Cu2Cd [P6_3/mmc, no. 194] by PBE -> density of states within about 0.4 eV of the Fermi level 0.343 states/eV per atom
Hf3Nb3C4 [P3m1], at 8 GPa by LDA -> density of states within about 0.2 eV of the Fermi level 0.573 states/eV per atom
ordered In0.5Al0.5N [Pmc2_1, no. 26] by PBE -> volume 13.1 Å³ per atom
SnSi3Ge4 [P-43m] by GFN1-xTB (tight binding) (remark: without LO-TO splitting) -> top optical phonon 335 cm⁻¹
PbSb2Se2Te2, freestanding sheet by LDA -> mean distance to the nearest neighbour 2.918 Å, height between the outermost atoms 10.67 Å, lattice constant a 4.164 Å, mean distance from the Pb site to its 6 nearest neighbours 3.126 Å
Pt3TeS2Se3, sheet, +2% biaxial strain in its plane by PBE0@PBE -> electron affinity 4.01 eV
bridgmanite (MgSiO3) [Pnma, no. 62] by PET-OMat-S+D3(BJ) (machine-learned potential) -> energy relative to the C2/m structure -57.93 meV/atom
CaF2-type CoSi2, -1.5% biaxial strain in the (110) plane by revPBE -> volume 12.8 Å³ per atom [experiment: unstrained CoSi2 (Fm-3m): volume 12.87 Å³/atom (diffraction)]
Sr4RhTaO8 [C2/m] by SevenNet-0 (machine-learned potential) (remark: without LO-TO splitting) -> top optical phonon 746 cm⁻¹
ordered Na0.5Li0.5SbSe2 [Pmm2, no. 25] by PBE -> volume 25.5 Å³ per atom
AlS, freestanding sheet by PBEsol -> ionization potential 5.42 eV
ordered Ba0.5Sr0.5TiO3 [R3m, no. 160], -2.4% biaxial strain in the (0001) plane, other dimensions held by optB88-vdW -> mean electron mass 0.77 electron masses
CuPt-ordered In0.5Ga0.5Sb [R3m, no. 160], +1.5% biaxial strain in the (0001) plane by PET-OMat-S (machine-learned potential) -> energy relative to the unstrained cell 3.851 meV/atom, mean in-plane stress, positive in tension 1.192 GPa
ordered ZnGa0.5Al1.5 [Pmmm, no. 47], at 3 GPa by PBE -> volume 18.0 Å³ per atom
Mn7Co5O16 [C2, no. 5] by PBE+U -> energy of formation -1.74 eV per atom
ordered WGe0.2Si1.8 [Fmm2, no. 42], -2.4% uniaxial strain along [010], other dimensions held by PBE -> energy relative to the unstrained cell 12.39 meV/atom, uniaxial stress, positive in tension -12.14 GPa
hcp Lu by PET-MAD-S 1.6 (machine-learned potential) -> volume 28.1 Å³ per atom [experiment: volume 29.69 Å³/atom (diffraction)]
NaSnP [P6_3mc, no. 186], +3% biaxial strain in the (10-10) plane, other dimensions held by PBE -> calculated smallest direct gap 0.786 eV
L21 FeCo2Si by PET-OMat-S (machine-learned potential) -> volume 11.1 Å³ per atom
In3AlGa2Se6, sheet, +4.8% biaxial strain in its plane by PBEsol (remark: doubtful) -> electron affinity 4.91 eV
Hf3SiO8 [C2/m, no. 12] by PET-OMat-S (machine-learned potential) -> volume 11.4 Å³ per atom
ordered Ba0.8Ca0.2SnO3 [P4/mmm, no. 123] by PBEsol -> hole mass (harmonic mean over directions) 1.195 m_e
WVS2Se2 [P-6m2, no. 187] by PBE+D3(BJ) -> density of states within about 0.2 eV of the Fermi level 0.248 states/eV per atom, spin polarisation near the Fermi level -6.17 %, largest spin moment on one atom 0.772 μB
Ni by TPSS -> net moment 0.61 μB per atom [experiment: saturation moment per atom 0.616 μB (fcc, ground state, T = 0)]
PbTiTa2Se8 [Cm, no. 8] by HSE06 (remark: doubtful: the step to a band edge, which was taken from another method's bands, may not hold here) -> calculated smallest direct gap 0.809 eV
Ca3ZnSe4 [Pm-3m, no. 221] by SevenNet-0 (machine-learned potential) (remark: without LO-TO splitting) -> top optical phonon 192 cm⁻¹
LiRuZn2 [Fm-3m, no. 225] by PBE -> lowest optical phonon at the zone centre (negative if imaginary) 170.1 cm⁻¹
damiaoite (PtIn2), -1% biaxial strain in the (001) plane by r²SCAN -> volume 21.8 Å³ per atom [experiment: unstrained PtIn2 (Fm-3m): volume 21.48 Å³/atom (diffraction)]
rutile HfO2 [P4_2/mnm, no. 136], -1.5% biaxial strain in the (001) plane by PBE -> lattice constant a 4.803 Å, lattice constant c 3.272 Å, density 9.263 g/cm³, mean distance to the nearest neighbour 2.078 Å, shortest distance from O to its first shell of neighbours 2.078 Å, longest distance from O to its first shell of neighbours 2.101 Å [experiment: unstrained HfO2 (phase not stated): density 10.2 g/cm³]
LaPt2GeSi [Pmm2, no. 25] by PBEsol -> volume 18.4 Å³ per atom
A-type Eu2O3 [P-3m1] by PBE -> calculated band gap 0.00 eV [experiment: Eu2O3 (cubic, Ia-3): band gap 4.9 eV (powder, O K-edge XANES and K-alpha XES)]
InGa2Sb3 [I-4m2, no. 119] by PET-OMat-S (machine-learned potential) -> energy of formation -0.12 eV per atom